With DFT-PBEsol, we obtain for Sc2Ru2Al (Immm) (under biaxial strain of +0.8% in the (001) plane) (remark: without LO-TO splitting) a highest Γ-point phonon frequency of 361 cm-1.

Calculations on Sr2MnPbTe4 (P2/m) (in the Sr2CaPbTe4 lattice) with DFT-PBEsol (remark: without LO-TO splitting) yield a highest Γ-point phonon frequency of 132 cm-1.

With DFT-PBEsol, we obtain for Ti3MoAl2C2 (P3m1) (remark: without LO-TO splitting) a highest Γ-point phonon frequency of 688 cm-1.

Calculations on Ga2AlBP4 (Amm2) (uniaxial [010] strain of -4.5%, laterally clamped) with r2SCAN+D4 (remark: without LO-TO splitting) yield a highest Γ-point phonon frequency of 676 cm-1.

With vdW-DF3-opt1, we obtain for indium vanadate (I4_1/a) (in the ScVO4 lattice) (remark: without LO-TO splitting) a highest Γ-point phonon frequency of 845 cm-1. Measurements on unstrained InVO4 (Cmcm) find a highest zone-centre phonon of 918 cm⁻¹ (Raman).

With PET-MAD-S 1.6 (machine-learned potential), we obtain for InGa5Sb6 (P-4m2) (remark: without LO-TO splitting) a highest Γ-point phonon frequency of 224 cm-1.

Calculations on Sc2CF2 (P-3m1) with DFT (r2SCAN) (remark: without LO-TO splitting) yield a highest Γ-point phonon frequency of 666 cm-1.

Calculations on Zn3PI3 (Pm) with DFT (r2SCAN) (remark: without LO-TO splitting) yield a highest Γ-point phonon frequency of 380 cm-1.

Calculations on ilmenite NiTiO3 (R-3) (+1.5% uniaxial strain along [1-100]) with DFT-PBEsol (remark: not the ground state; without LO-TO splitting) yield a highest Γ-point phonon frequency of 654 cm-1. Experiment gives unstrained NiTiO3 (R-3) a highest zone-centre phonon of 705 cm⁻¹ (powder, Raman spectroscopy).

With DFT-PBEsol, we obtain for Nb4ZnC2S (P-6m2) (remark: without LO-TO splitting) a highest Γ-point phonon frequency of 661 cm-1.

With DFT (r2SCAN), we obtain for Y10PN (P2/m) (under biaxial strain of +3% in the (001) plane) (remark: without LO-TO splitting) a highest Γ-point phonon frequency of 360 cm-1.

With PET-OMat-S (machine-learned potential), we obtain for WTi3Si4 (Pmm2) (remark: without LO-TO splitting) a highest Γ-point phonon frequency of 421 cm-1.

Calculations on Co2Fe (C2/c) with EAM (force field) (remark: without LO-TO splitting) yield a highest Γ-point phonon frequency of 308 cm-1.

With HISS, we obtain for tetragonal iron disilicide (biaxially strained by -2.4% in the (001) plane, cell otherwise fixed) (remark: without LO-TO splitting) a highest Γ-point phonon frequency of 622 cm-1.

Calculations on AgTlSe2 (R-3m) (biaxially strained by +2.4% in the (11-20) plane, cell otherwise fixed) with hybrid DFT (HSE06) (remark: doubtful: the cells may differ in a second way, such as a distortion that only some of them made, so their differences needn't come from the stated change; without LO-TO splitting) yield a highest Γ-point phonon frequency of 172 cm-1.

Calculations on TaMo (Imma) with DFT-PBEsol (remark: without LO-TO splitting) yield a highest Γ-point phonon frequency of 252 cm-1.

Calculations on GeSi5 (Imm2) with DFT (r2SCAN) (remark: without LO-TO splitting) yield a highest Γ-point phonon frequency of 508 cm-1.

Calculations on InAlP2 (P-4m2) (at 2 gigapascals) with SevenNet-0 (machine-learned potential) (remark: without LO-TO splitting) yield a highest Γ-point phonon frequency of 399 cm-1.

Calculations on KScO2 (P6_3/mmc) with DFT (r2SCAN) (remark: without LO-TO splitting) yield a highest Γ-point phonon frequency of 614 cm-1.

With DFT (r2SCAN), we obtain for BaSrCdBr6 (Imm2) (remark: without LO-TO splitting) a highest Γ-point phonon frequency of 150 cm-1.

Calculations on magnesium boron nitride (P4/mmm) with DFT (r2SCAN) (remark: without LO-TO splitting) yield a highest Γ-point phonon frequency of 1778 cm-1.

Calculations on Cu5In (C2/m) (under biaxial strain of -1.5% in the (001) plane) with DFT-PBEsol (remark: without LO-TO splitting) yield a highest Γ-point phonon frequency of 239 cm-1.

With PET-OMat-S (machine-learned potential), we obtain for Ti3MoCu2 (P-3m1) (remark: without LO-TO splitting) a highest Γ-point phonon frequency of 237 cm-1.

Calculations on PtF2Br2 (Cmmm) with r2SCAN+D3(BJ) (remark: without LO-TO splitting) yield a highest Γ-point phonon frequency of 559 cm-1.